In experiments on AgInSe2 (I-42d), the formation enthalpy is -241.8 kJ/mol.
Task: estimate the DFT-HSE06 result for chalcopyrite AgInSe2 [I-42d].
Answer: ΔE_f -0.6 eV atom⁻¹

Q: What does Meep, on r²SCAN give for Gd2AuBi4 [P-4m2]?
A: The 193 nm extinction ratio as a wire-grid polarizer is 13.3 dB and the transmittance of the wire-grid polariser at a wavelength of 193 nm is 27 %.

Task: estimate the DFT-HSE06 result for CaBeSi2As4 [I-4].
Answer: theoretical minimum direct energy gap 1.56 eV, D_calc 3.68 g/cm3 and formation energy ΔE_cp relative to the most competing phases 248 meV atom⁻¹

Task: estimate the Boltzmann equation in r²SCAN+U result for Cu6TiO8 [I422, No. 97].
Answer: off-diagonal share of the phonon thermal conductivity at 300 K in an r2SCAN+U BTE calculation 6.47 % and mean relative phonon linewidth at 300 K (BTE, r2SCAN+U) 2.43 %

Task: estimate the Boltzmann equation in the hybrid HSE06, with H's mass set to 16 result for epsilon-Zn(OH)2 (temperature: 300, mass of: H, mass: 16.0).
Answer: average κ_L at 300 K (HSE06 BTE, one element's mass modified) 4.08 W m⁻¹ K⁻¹, largest principal value of the HSE06 BTE lattice thermal conductivity tensor at 300 K after mass substitution on one element 4.54 W m⁻¹ K⁻¹, phonon thermal conductivity κ_ph in the lowest-κ direction at 300 K, from the Boltzmann equation with the HSE06 hybrid functional and a modified mass for one element 3.77 W m⁻¹ K⁻¹, HSE06 BTE anisotropy factor of κ_lat (max/min over directions) at T = 300 K with the mass of one atomic species changed 1.21, HSE06-BTE mean phonon thermal conductivity κ_ph at 300 K with no isotope disorder and the mass of one element substituted 4.12 W m⁻¹ K⁻¹ and phonon ⟨Γ/ω⟩ at 300 K (HSE06, BTE, modified mass for one element) 3.13 %

Task: estimate the Boltzmann equation in r²SCAN result for Ge(TeO3)2 [P2_1/c, No. 14].
Answer: off-diagonal fraction κ_OD/κ_L at 300 K (BTE, r2SCAN) 3.00 %, κ_ph anisotropy ratio (max/min, 300 K, r2SCAN-BTE) 2.48, worst-direction phonon thermal conductivity k_ph at 300 K (Boltzmann transport, r2SCAN) 4.55 W m⁻¹ K⁻¹, mean phonon Γ/ω at 300 K (r2SCAN BTE) 1.30 % and isotropic average of the lattice thermal conductivity at 300 K at the r2SCAN level 7.35 W m⁻¹ K⁻¹

Task: estimate the Boltzmann equation in r²SCAN, with Ba's mass set to 16 result for Ba6ThO8 [Fm-3m, No. 225] (temperature: 300, mass of: Ba, mass: 16.0).
Answer: off-diagonal share of the phonon thermal conductivity at 300 K from r2SCAN Boltzmann transport with one atomic species assigned a different mass 22.28 %, Γ_4ph/Γ_total of heat-carrying phonons at 300 K (r2SCAN, BTE, mass of one element changed) 12.1 %, phonon MFP at 50% κ_L accumulation at 300 K from the r2SCAN BTE with the atomic mass of one element modified 21.7 nm, lattice thermal conductivity along the a axis at 300 K from the Boltzmann transport equation in r2SCAN with the atomic mass of one element changed 2.53 W m⁻¹ K⁻¹, κ_l,b (300 K, BTE, r2SCAN, mass substitution on one element) 2.53 W m⁻¹ K⁻¹ and lattice thermal conductivity along the c axis at 300 K (BTE, r2SCAN, one element's mass modified) 2.53 W m⁻¹ K⁻¹

Q: What does DFT-r2SCAN give for Ni6H [P-3m1]?
A: The modulus of rigidity (G) is 93 GPa and the E is 243 GPa.

Measurements on FeCo (Pm-3m) find a bulk modulus of 188 GPa (300 K).
Task: estimate the r²SCAN, Reuss's bound at 300 K result for FeCo [Fd-3m].
Answer: r2SCAN-calculated K_Reuss at 300 K 190.7 GPa

Task: estimate the r²SCAN+U result for In3VO6 [R-3, No. 148] (remark: the magnetic order is undecided).
Answer: magnetic moment 0.2 μ_B/atom

Q: What does r²SCAN+rVV10 give for RbDy2Cl7 [Pnma, No. 62]?
A: The bulk modulus is 24 GPa.

Q: What does DFT-r2SCAN give for the (012) surface of TiMoN2 [Pmmn]?
A: The surface energy σ is 2.2 J m⁻².

Q: What does Boltzmann equation in r²SCAN+U give for NiO [Fm-3m]?
A: The off-diagonal share of the phonon thermal conductivity at 300 K in an r2SCAN+U BTE calculation is 0.00 % and the mean relative phonon linewidth at 300 K (BTE, r2SCAN+U) is 1.30 %.

Task: estimate the DFT-r2SCAN result for Pd3Zn [I4/mmm, No. 139].
Answer: D_calc 10.99 g/cm3, formation energy ΔE_cp relative to the most competing phases 24 meV atom⁻¹, cohesive energy per atom 3.78 eV atom⁻¹ and Fermi-level density of states 0.56 per eV per atom

Q: What does r²SCAN with independent particles and HSE06's gap, where absorption reaches 1 per μm give for RaTiO3 [Amm2, No. 38] (remark: by direct transitions alone, 0.49 eV above the indirect gap)?
A: The photon energy at which the absorption coefficient reaches 1 μm⁻¹ is 4.65 eV.

Task: estimate the r²SCANh result for Ba4Nb2O9 [P6_3/m, No. 176].
Answer: magnetic moment 0.0 μ_B/atom

Task: estimate the DFT-r2SCAN result for a (010) slab of MgTa2O6 [Pbcn, No. 60].
Answer: surface energy σ 1.3 J m⁻²

Task: estimate the a fit to the RPA's screening (on r²SCAN's bands) result for Ca2Hf7O16 [R-3, No. 148].
Answer: inverse screening length 1.46 Å⁻¹

Task: estimate the r²SCAN+rVV10, for the best-conducting or the mean polarisation result for In4As3Te [I-42m, No. 121].
Answer: energy ħω_pl of the lowest plasma resonance (highest-conductivity or mean polarisation) 1.23 eV

Q: What does derived from HSE06, and from the Bethe-Salpeter equation (on r²SCAN's bands, from G0W0's gap), with any spin-orbit correction give for SrNdAlO4 [I4mm, No. 107]?
A: The lowest bright exciton energy (incl. any SOC shift) is 5.48 eV.

Experimentally, SnSe (orthorhombic (GeS-type, Pnma)) has an ionisation energy of 4.92 eV ((100) face, XPS secondary cut-off).
Q: What does r²SCAN+rVV10 give for a (010) slab of β-SnSe?
A: The valence band maximum below the vacuum level is 4.4 eV.

Q: What does DFT-r2SCAN give for a (001) slab of WMo3 [Ibam, No. 72]?
A: The surface energy σ is 2.3 J m⁻².

When Ag2SO4 (Fddd) is measured, the formation enthalpy is -170.5 kcal/mol (298 K).
Task: estimate the r²SCANh result for orthorhombic Ag2SO4 [Fddd].
Answer: ΔE_f -1.0 eV atom⁻¹

Task: estimate the r²SCAN's bands fitted to HSE06's (with spin-orbit coupling) result for Pb2Ti4O9F2 [C2/m].
Answer: HSE06+SOC band gap of the bands used 3.69 eV